PbWO4 (I41/amd) by WC => calculated direct band gap 3.494 eV; vs observed: PbWO4 (scheelite, I41/a): band gap 3.9 eV
zinc indium selenide (ZnIn2Se4) (R3m), biaxially strained by +1% in the (0001) plane by r²SCAN+D3(BJ) => calculated direct band gap 0.326 eV; vs observed: unstrained ZnIn2Se4 (alloy, I-42m): smallest direct gap 1.82 eV
LaLu2TaO7 (Cmcm), +1.5% biaxial strain in the (001) plane, other dimensions held by r²SCAN0 => calculated direct band gap 6.419 eV, median of the energy distribution of optical transitions 11.59 eV
BaScCuSe3 (Cmcm), +3% [100] uniaxial strain by DFT-PBEsol => calculated direct band gap 0.906 eV
ordered Ba0.25Ca0.75GeO3 (Pm), biaxially strained by -1.2% in the (100) plane by LC-ωPBE => calculated direct band gap 8.762 eV
Sn3Cl4Br2 (P-3m1) by HSEsol => calculated direct band gap 3.013 eV
ordered Ba0.5Sr0.5Nb2O6 (P2/m), +2.4% biaxial strain in (100), no Poisson relaxation by LAK => calculated direct band gap 3.565 eV; vs observed: unstrained Ba0.5Sr0.5Nb2O6 (alloy, P4bm): smallest direct gap 4.4 eV (photoelectrolysis quantum efficiency)
Ga2SSe2 (C2/m) by GW (G0W0 from r²SCAN) => calculated direct band gap 1.438 eV